Calculated properties

formula	symmetry	case	experiment	theory	computed lowest direct bandgap [eV]
SrNbNO2	#99	+3% [100]/[001] shear strain	unstrained SrNbNO2 (perovskite, I4/mcm): band gap 1.8 eV (powder, UV-vis diffuse reflectance spectroscopy)	TASK	2.794